MgHf4Rh5 in P4/mmm by r2SCAN → V/N 16.8 Å3/atom
MgIn2Te4 in P-42m, no. 111 by r2SCAN+rVV10 → V/N 35.2 Å3/atom
RbCrMo2O8 in P-3 by r2SCAN+U → V/N 16.8 Å3/atom
Ba3SbO in Pm-3m, no. 221 by r2SCAN+rVV10 → V/N 31.0 Å3/atom
Cr2RhIr in I4/mmm, no. 139 by r2SCAN → V/N 13.6 Å3/atom
WNiB2 in Pnma, no. 62 by r2SCAN → V/N 9.1 Å3/atom
Zr4Ni3Al16 in P4/mmm, no. 123 by r2SCAN → V/N 16.2 Å3/atom
Ni12SiSb3 in P4/mmm by r2SCAN → V/N 12.0 Å3/atom
TiPtZn in P-3m1, no. 164 by r2SCAN → V/N 15.2 Å3/atom
La2MgAl in Fm-3m by r2SCAN → V/N 29.2 Å3/atom
La2Ni4AuGe3 in P-4m2, no. 115 by r2SCAN → V/N 17.5 Å3/atom
SrAu5 in R32, no. 155 by r2SCAN → V/N 22.1 Å3/atom; vs experimental value: SrAu5 (P6/mmm): volume 21.10 Å³/atom (diffraction)